First-principles data

Mn2SiO4 olivine by r2SCAN+D3 (remark: D3 may have made this false) -> volume per atom 11 Å³ per atom [observed: volume = 11.62 Å³/atom (diffraction)]
rhombohedral SbI3 in #148 by PET-MAD (a learned potential that was trained on r2SCAN), at its own relaxed structure and not DFT's -> volume per atom 43 Å³ per atom [observed: volume = 42.20 Å³/atom (diffraction)]
double perovskite TiMgLa2O6 by SCAN -> volume per atom 12 Å³ per atom [observed: volume = 12.10 Å³/atom (diffraction)]
cubic Cr2HgS4 in #227 by B3LYP -> volume per atom 20 Å³ per atom